Simulation summary

Compound	Symmetry	System	Theory	Result	measured
ordered Sr0.4Ca0.6F2	R-3m	-	HSE06	calculated band gap 8.67 eV	-
thallium arsenic selenide	R3m	-	r2SCAN+rVV10	binding energy of a hydrogen-like donor 11.4 meV; orbital radius of a hydrogen-like donor 21.3 Å; static permittivity that screens a point charge 29.5	-
half-Heusler HfIrSb	F-43m	-	r2SCAN	calculated band gap 1.37 eV	-
cobalt distannide	I4/mcm	-	r2SCAN	formation energy 0.12 eV per atom	-
Cd1 In4 Sb4 Se1	R3m	-	r2SCAN+rVV10	net magnetic moment 0.00 μB per atom	-
B1 Er1 Ni4	P6/mmm	-	r2SCAN	shear modulus 86 GPa; Young's modulus 223 GPa	-
Bi2 Mg6 O9	P-1	-	r2SCAN+U	density 5.96 g/cm³	-
Sc2 Se4 Zn1	Pnma	-	HSE06	calculated band gap 2.08 eV	Sc2 Se4 Zn1 (Fd-3m): band gap = 1.35 eV (powder, diffuse reflectance)
Na2Li3Fe5O10	Pmmn	-	r2SCAN+U+rVV10	largest atomic moment 3.92 μB; magnetisation 0.00 T; lead of parallel spins over the best other order -81.8 meV per magnetic atom	-
Ba1 O4 Sr1 Ti1	P4/nmm	-	HSE06	calculated least direct gap 3.58 eV; calculated band gap with spin-orbit coupling 3.47 eV	-
Gd1 O19 Ta7	P-6c2	-	r2SCAN	bulk modulus 202 GPa	-
B3 Hf3 Sb2	P-3m1	-	r2SCAN	net magnetic moment 0.00 μB per atom	-
Be1 Te4 Zn3	P-43m	(100) facet	r2SCAN+rVV10	surface energy 0.63 J/m²	-
Al3 Zn1	Pm-3m	-	r2SCAN	volume 15.7 Å³ per atom	-
Ca3 O13 Ta4	R3m	-	HSE06	calculated band gap 4.60 eV	-
Ca1 Li1 Lu31 O46	P1	-	r2SCAN	formation energy -3.71 eV per atom	-